Calculated properties

Task: estimate the DFT (PBE) result for hexagonal Pt2Mn3W3 [P-6m2].
Answer: density of states N(E) averaged over approximately EF ± 0.2 eV 0.933 states/eV per atom

Q: What does GFN1-xTB (tight binding) give for osbornite (TiN) (uniaxially strained by +1% along [001]) (remark: without LO-TO splitting)?
A: The highest-frequency Γ mode without LO–TO splitting is 296 cm^-1.

Task: estimate the DFT-LDA result for trigonal PdRb2C2 [P-3m1] (remark: without LO-TO splitting).
Answer: highest-frequency Γ mode without LO–TO splitting 1859 cm^-1
When it is measured, the highest zone-centre phonon is 1842 cm⁻¹ (powder, Raman).

Q: What does PET-OMAD-S+D3(BJ) (machine-learned potential) give for wurtzite GaN [P63mc] (+2.4% (10-10) biaxial strain, out-of-plane dimension fixed) (remark: without LO-TO splitting)?
A: The highest-frequency Γ mode without LO–TO splitting is 639 cm^-1.
When unstrained GaN (P63mc) is measured, the highest zone-centre phonon is 692 cm⁻¹ (300 K, inelastic x-ray scattering).

Q: What does DFT (PBEsol) give for L12-ordered Fe3Pt?
A: The density of states N(E) averaged over approximately EF ± 0.2 eV is 1.163 states/eV per atom, the average band velocity magnitude at EF is 3.179 10⁵ m/s, the degree of spin polarisation around EF is -34.35 %, the Voigt–Reuss–Hill shear modulus is 60.53 GPa, the Young's modulus (Voigt–Reuss–Hill average) is 164.2 GPa and the second-order elastic constant C11 is 224.9 GPa.

Task: estimate the SevenNet-0 (machine-learned potential) result for δ-WN [P-6m2] (+1.6% strain along the [1-100] axis, no transverse cell relaxation).
Answer: lowest q = 0 optical phonon frequency ν_opt (minus sign if imaginary) 294.0 cm^-1

Q: What does DFT (PBEsol) give for Pb2HfTiO6 [I4mm] (remark: doubtful)?
A: The CBM effective mass is 0.85 m₀.

Task: estimate the SevenNet-0 (machine-learned potential) result for rhombohedral ordered Mg0.5Cd0.5Se [R3m].
Answer: volume per atom 28 Å^3/atom

Q: What does DFT (PBEsol) give for AgRhPtBi [F-43m]?
A: The volume per atom is 17 Å^3/atom.

Q: What does r2SCAN+SOC give for trigonal Mo3HfN4 [P-3m1] (-4.5% isotropic strain within the (0001) plane)?
A: The density of states N(E) averaged over approximately EF ± 0.2 eV is 0.328 states/eV per atom.

Task: estimate the revTPSS result for Sr2SnTiO6 [P4/mmm] (remark: doubtful).
Answer: directional harmonic mean hole mass ⟨1/mh*⟩⁻¹ 1.112 m₀

Q: What does PW91 give for rhombohedral NbBiLi2O6 [R-3] (remark: doubtful: it includes the strain energy of another functional's geometry)?
A: The heat of formation is -1.9 eV atom⁻¹.